Calculated properties

[r2SCAN] ZrPdGa (space group No. 187): atomic volume = 17.4 Å³/atom
[r2SCAN] LiLaP₄O₁₂ (space group No. 15): atomic volume = 13.1 Å³/atom; vs experimental value: volume 12.50 Å³/atom (298 K, diffraction)
[r2SCAN] AgMnSeF₂ (space group No. 123): atomic volume = 16.4 Å³/atom
[r²SCAN+U] Ca₂TiMoO₆ (space group No. 2): atomic volume = 11.6 Å³/atom
[r2SCAN] BaLaIn₆ (space group No. 25): atomic volume = 29.4 Å³/atom
[r2SCAN] Nb₆Mo₃Fe (space group No. 11): atomic volume = 16.6 Å³/atom
[r²SCAN+rVV10] C₁₈H₃₀N₈NiO₁₀ (space group No. 2): atomic volume = 8.6 Å³/atom
[r2SCAN] CaCo₃B₂ (space group No. 191): atomic volume = 10.6 Å³/atom
[r2SCAN] CaScPt₂Ga₂ (space group No. 164): atomic volume = 19.3 Å³/atom
[r²SCAN+rVV10] CsKPo (space group No. 129): atomic volume = 49.1 Å³/atom
[r2SCAN] Ba₈Ni₂Cu (space group No. 12): atomic volume = 47.9 Å³/atom
[r2SCAN] Ba₂PbUO₆ (space group No. 225): atomic volume = 18.0 Å³/atom
[r2SCAN] Ir₃Zn₂Ga (space group No. 65): atomic volume = 13.6 Å³/atom
[r2SCAN] Zr₅Ge₃ (space group No. 193): atomic volume = 19.9 Å³/atom
[r²SCAN+rVV10] Fr₂SeBr₄Cl₂ (space group No. 139): atomic volume = 33.8 Å³/atom
[r2SCAN] Na₂CuH₃ (space group No. 64): atomic volume = 11.9 Å³/atom